With r2SCAN+rVV10, we obtain for monoclinic BaAgScTe3 in P2_1/m (T = 300 K) a lattice thermal conductivity (kL) of 1.3 W m-1 K-1, a κL (isotopically pure) of 1.3 W m-1 K-1, a κ_lat (grain size 100 nm) of 0.99 W m-1 K-1, a phonon thermal diffusivity Dph of 1.0 mm²/s, a volumetric heat capacity at constant volume of 1.30 MJ/(m³ K) and a heat-capacity-weighted anharmonic phonon linewidth as a percentage of frequency of 3.7.
Calculations on hexagonal Mn5Si3 in P6_3/mcm (T = 600 K) with r²SCAN (remark: metallic, and in good metals electrons carry most of the heat; the lattice part leaves out scattering by electrons, so may be too high) yield a lattice thermal conductivity (kL) of 4.1 W m-1 K-1, a κL (isotopically pure) of 4.1 W m-1 K-1, a κ_lat (grain size 100 nm) of 3.4 W m-1 K-1, a phonon thermal diffusivity Dph of 1.3 mm²/s, a volumetric heat capacity at constant volume of 3.16 MJ/(m³ K) and a heat-capacity-weighted anharmonic phonon linewidth as a percentage of frequency of 2.4.
Calculations on holes in Mg3CdS4 in P-43m with r2SCAN + spin-orbit coupling yield a Seebeck coefficient α for a doping density of 1e+18/cm³ at 900 K of 826 μV K⁻¹, a Seebeck coefficient α for a doping density of 1e+19/cm³ at 900 K of 628 μV K⁻¹, a Seebeck coefficient α for a doping density of 1e+20/cm³ at 900 K of 430 μV K⁻¹ and a Seebeck coefficient α for a doping density of 1e+21/cm³ at 900 K of 235 μV K⁻¹.
With r²SCAN, we obtain for La3Zn3Ge2SbO14 in P321 a no of 1.927 and a nc of 1.939.
Calculations on hexagonal ZnO (zinc(II) oxide) in P6_3mc with r2SCAN + spin-orbit coupling (remark: The undoped crystal's own electrons and holes change the coefficient by 10 μV/K or more up to 10¹⁸ per cm³ at 900 K, and the second set's often at heavier doping and lower temperature too. Those values hang on the gap, and on giving electrons and holes the same relaxation time. r2SCAN usually makes a gap too narrow. HSE06 gives these bands a gap of 2.43 eV) yield an intrinsic S at 600 K of -814 μV K⁻¹ and an intrinsic S at 900 K of -535 μV K⁻¹.
Calculations on cubic Ta6RhIr in Pm-3 with PBEsol + spin-orbit coupling yield a critical temperature for superconductivity with Coulomb parameter μ* = 0.10 of 0.00 K and a critical temperature for superconductivity with Coulomb parameter μ* = 0.16 of 0.00 K.
Calculations on YMg2Pd5 in I4/mmm with r²SCAN yield a critical temperature for superconductivity with Coulomb parameter μ* = 0.10 of 0.00 K and a critical temperature for superconductivity with Coulomb parameter μ* = 0.16 of 0.00 K.
Calculations on orthorhombic BaPtS2 in Cmcm with HSE06 + spin-orbit coupling yield an intrinsic S at 600 K of -109 μV K⁻¹ and an intrinsic S at 900 K of -94 μV K⁻¹.
Calculations on triclinic Bi2O2(SO3) in P1 with r²SCAN yield an ε_inf of 5.10, an ε_ion of 28.8, an index of refraction of 2.26, a birefringence magnitude of 0.169, a reflectivity below the band gap of 0.149 and an electronic polarisability of 16.0 Å³ per formula unit.
With HSE, we obtain for cubic In7AlP8 in F-43m an ε_inf of 8.78, an index of refraction of 2.96, a birefringence magnitude of 0.000, a reflectivity below the band gap of 0.245 and an electronic polarisability of 68.3 Å³ per formula unit.
With r2SCAN+rVV10, we obtain for orthorhombic Sr2MnHfSe5 in Cmc2_1 (T = 300 K) a median free path of the heat carriers of 14 nm, a median speed of heat-carrying phonons of 1.6 km s⁻¹ and a median τ of heat-carrying phonons of 8.1 ps.
With r²SCAN, we obtain for cubic Ba2AlTaO6 (barium aluminum tantalate) in Fm-3m a Ba-projected mean phonon frequency of 131 cm^-1, an Al-projected mean phonon frequency of 343 cm^-1, a Ta-projected mean phonon frequency of 185 cm^-1 and an O-projected mean phonon frequency of 425 cm^-1.
With r²SCAN, we obtain for cubic Ho6Zn23 in Fm-3m an average on-site force constant of Ho of 105 N/m and an average on-site force constant of Zn of 83 N/m.
Calculations on triclinic Ba3SrMo4O16 in P1 with r²SCAN (remark: signs depend on the cell's orientation) yield a piezoelectric matrix element e31 (stress-charge form) of 0.00 C/m2, a piezoelectric matrix element e32 (stress-charge form) of 0.04 C/m2, a piezoelectric matrix element e33 (stress-charge form) of -0.04 C/m2, a piezoelectric matrix element e34 (stress-charge form) of -0.03 C/m2, a piezoelectric matrix element e35 (stress-charge form) of -0.04 C/m2 and a piezoelectric matrix element e36 (stress-charge form) of -0.04 C/m2.
Calculations on free holes in tetragonal In2GeTe in I-42d with HSE06 + spin-orbit coupling yield a maximum PF/τ at 300 K with a Seebeck coefficient of at least 100 μV/K in magnitude of 5.4 ×10¹⁰ W/(m K² s) and a maximum PF/τ at 600 K with a Seebeck coefficient of at least 100 μV/K in magnitude of 20 ×10¹⁰ W/(m K² s).
Calculations on chalcopyrite Ga2AsP in I-42d with r²SCAN yield a highest longitudinal piezoelectric constant e of 0.22 C/m2, a maximum longitudinal piezoelectric strain constant of 1.7 pC/N, a maximum shear piezoelectric coefficient d of 2.9 pC/N, a magnitude of the hydrostatic piezoelectric coefficient dh of 0.0 pC/N, a largest longitudinal piezoelectric voltage constant of 15.0 mV m/N and a maximum piezoelectric coupling k² for the thickness mode of 0.3 %.
Calculations on monoclinic Ba2Co2ClF7 in P2_1/m (T = 300 K) with r2SCAN+U yield an a-axis κph within one 100 nm crystallite of 0.81 W m-1 K-1, a lattice thermal conductivity κL of an individual 100 nm crystallite along the b axis of 1.4 W m-1 K-1 and a c-axis lattice thermal conductivity of a single 100 nm grain of 0.94 W m-1 K-1.
With r2SCAN+rVV10, we obtain for monoclinic CsVS2 in C2/c a Cs-projected mean phonon frequency of 57 cm^-1, a V-projected mean phonon frequency of 281 cm^-1 and a S-projected mean phonon frequency of 239 cm^-1.
Calculations on orthorhombic ZnScRhO4 in Imma with r²SCAN yield a hole Fröhlich coupling constant of 2.3 and an electron Fröhlich coupling constant of 1.3.
With r2SCAN + spin-orbit coupling, we obtain for holes in WSeS in P-3m1 (remark: The undoped crystal's own electrons and holes change the coefficient by 10 μV/K or more up to 10¹⁸ per cm³ at 900 K, and the second set's often at heavier doping and lower temperature too. Those values hang on the gap, and on giving electrons and holes the same relaxation time. r2SCAN usually makes a gap too narrow. HSE06 gives these bands a gap of 1.33 eV) a (PF/τ)_max (300 K) of 3.6 ×10¹⁰ W/(m K² s), a (PF/τ)_max (600 K) of 10 ×10¹⁰ W/(m K² s) and a (PF/τ)_max (900 K) of 20 ×10¹⁰ W/(m K² s).
Calculations on trigonal KInW2O8 (potassium indium double tungstate) in P-3m1 with r²SCAN yield a strongest infrared line wavenumber of 855 cm^-1, an infrared intensity IIR of the strongest IR-active phonon of 4554 km/mol, a total intensity of the IR-active modes of 7139 km/mol and a highest polar longitudinal optical phonon frequency of 1009 cm^-1.
With r²SCAN, we obtain for D022 tantalum trialuminide a ħω_max of 50 meV.
Calculations on Sr2SiO4 in Fddd with r²SCAN yield a volume per atom of 15.1 Å³ per atom.
Calculations on holes in SnGe3Te4 in R3m with HSE06 + spin-orbit coupling yield a Seebeck coefficient α for a doping density of 1e+18/cm³ at 900 K of 43 μV K⁻¹, a Seebeck coefficient α for a doping density of 1e+19/cm³ at 900 K of 174 μV K⁻¹ and a Seebeck coefficient α for a doping density of 1e+20/cm³ at 900 K of 199 μV K⁻¹.
With r²SCAN, we obtain for cubic Lu2Sn2O7 (lutetium stannate) in Fd-3m a vibrational free energy F_vib at T = 50 K of 64 meV/atom, a vibrational free energy F_vib at T = 100 K of 62 meV/atom, a vibrational free energy F_vib at T = 200 K of 51 meV/atom, a vibrational free energy F_vib at T = 298 K of 33 meV/atom, a vibrational free energy F_vib at T = 600 K of -60 meV/atom and a vibrational free energy F_vib at T = 1000 K of -238 meV/atom.
With r2SCAN+rVV10, we obtain for Cs3Sr2USe6 in C2/m (at 300 K) a lattice contribution to the thermal conductivity parallel to a of 1.5 W m-1 K-1, a lattice contribution to the b-axis thermal conductivity of 1.3 W m-1 K-1 and a phonon thermal conductivity parallel to c of 1.2 W m-1 K-1.
Calculations on monoclinic GdNbO4 (gadolinium orthoniobate) in P2/c with r²SCAN yield a ΔEf of -3.41 eV/atom.
With r2SCAN + spin-orbit coupling, we obtain for CB electrons in tetragonal diarsenic pentoxide a Seebeck coefficient α for a doping density of 1e+18/cm³ at 300 K of -374 μV K⁻¹, a Seebeck coefficient α for a doping density of 1e+19/cm³ at 300 K of -187 μV K⁻¹ and a Seebeck coefficient α for a doping density of 1e+20/cm³ at 300 K of -56 μV K⁻¹.
Calculations on Ba2BiInS5 in Cmc21 with r2SCAN + spin-orbit coupling yield an intrinsic Seebeck coefficient at 900 K with DOS scattering of -341 μV K⁻¹.
Calculations on hexagonal MoSeS (molybdenum sulfoselenide) in P-6m2 with r2SCAN+rVV10 (remark: without LO-TO splitting) yield a highest phonon wavenumber at q = 0 (without LO–TO splitting) of 460 cm^-1. As measured, MoSeS (Janus 2H-type monolayer, P3m1) has a highest zone-centre phonon of 444 cm⁻¹ (monolayer, 10 K, Raman).
Calculations on CB electrons in rhombohedral ZnInPS in R3m with r2SCAN + spin-orbit coupling yield a Seebeck coefficient α for a doping density of 1e+18/cm³ at 600 K of -349 μV K⁻¹, a Seebeck coefficient α for a doping density of 1e+19/cm³ at 600 K of -167 μV K⁻¹ and a Seebeck coefficient α for a doping density of 1e+20/cm³ at 600 K of -55 μV K⁻¹.
With r2SCAN + spin-orbit coupling, we obtain for free holes in monoclinic BaGeS2 in P2_1/c a Seebeck coefficient α for a doping density of 1e+18/cm³ at 600 K of 644 μV K⁻¹, a Seebeck coefficient α for a doping density of 1e+19/cm³ at 600 K of 446 μV K⁻¹, a Seebeck coefficient α for a doping density of 1e+20/cm³ at 600 K of 252 μV K⁻¹ and a Seebeck coefficient α for a doping density of 1e+21/cm³ at 600 K of 93 μV K⁻¹.